DFT results

Pd2NiAu (R-3m), (11-20) surface, 6.9 Å film / r²SCAN / surface energy: 1.6 J/m^2
LaBaS2F(100) surface (P4/nmm), 6.3-Å-thick slab / GGA-PBEsol / ionization potential: 4.2 eV
InIr2Zr (I4/mmm) / PET-MAD-S 1.6 (machine-learned potential) / cell volume per atom: 17 Å³ per atom
CrW3B4 (P1), Se dopant on a B site (site 4 of 4), substituted fraction x = 1/16 / rev-vdW-DF2 / D(E) averaged from about 0.4 eV below to about 0.4 eV above E_F: 0.462 states/eV per atom
Au6La5Sr (C2/m), Ga dopant on an Au site (next to 6 Au, 6 La and 2 Sr), substituted fraction x = 1/18 / WC (remark: doubtful: it includes the strain energy of another functional's geometry) / substitution energy: 0.3 eV
SiC2N4 (Pn-3m), Be dopant on a C site, substituted fraction x = 1/16 / HSE / calculated max. energy gap near E_F: 3.986 eV / calculated energy separation between the highest filled and lowest empty states: 1.200 eV / total spin moment per cell: 2 μB / highest spin moment of any atom: 0.586 μB
Cu2GeSe3 (Cmc2_1) / r²SCANh / calculated bandgap energy: 0.8 eV [expt.: Cu2GeSe3 (Imm2): band gap 0.78 eV]
FePt2Ni (P4/mmm), Cd substituting for Ni, 1 in 8 / GGA-PBEsol (remark: doubtful) / total spin moment per cell: 36.4 μB
Ta2Te2Se (C2/m), sheet, 2 layers / r²SCAN+D3(BJ) / work function: 4.9 eV
A-Gd2O3(0001) surface, 5.8-Å-thick slab / r²SCAN (remark: doubtful: it includes the strain energy of another functional's geometry) / surface energy: 0.9 J/m^2
Sr2Pd3 (Cmce), (110) surface, 9.7 Å film / HSE / calculated bandgap energy: 0.0 eV
fluorite-type NiSi2 / PBEsol+DMFT / largest screened d-shell local moment in the paramagnetic phase: 0.034 μB / largest instantaneous d-shell magnetic moment: 0.971 μB / quasiparticle mass renormalisation: 1.062
Ga2SeS, Sb dopant on a Se site in a sheet, substituted fraction x = 1/8 / r²SCAN (remark: doubtful) / EA: 5.5 eV
Ir3Ru2NiBa3Sb2As4 (P1) / r²SCAN / D(E) averaged from about 0.4 eV below to about 0.4 eV above E_F: 0.549 states/eV per atom / alloy formation enthalpy from the F222 parent compounds Ba3NiRu2Ir3As6 and Ba3NiRu2Ir3Sb6: 12.73 meV per atom
Cr3Ti4N7 (I4mm) / optB86b-vdW (remark: not the ground state) / D(E) averaged from about 0.4 eV below to about 0.4 eV above E_F: 0.522 states/eV per atom / spin polarisation of the electronic states near the Fermi level: 20.00 % / highest spin moment of any atom: 2.371 μB
NaSnBr3, S substituting for Br (next to 3 Na and 3 Sn) in a sheet, 1 in 12 / r²SCAN / substitution energy: 1.8 eV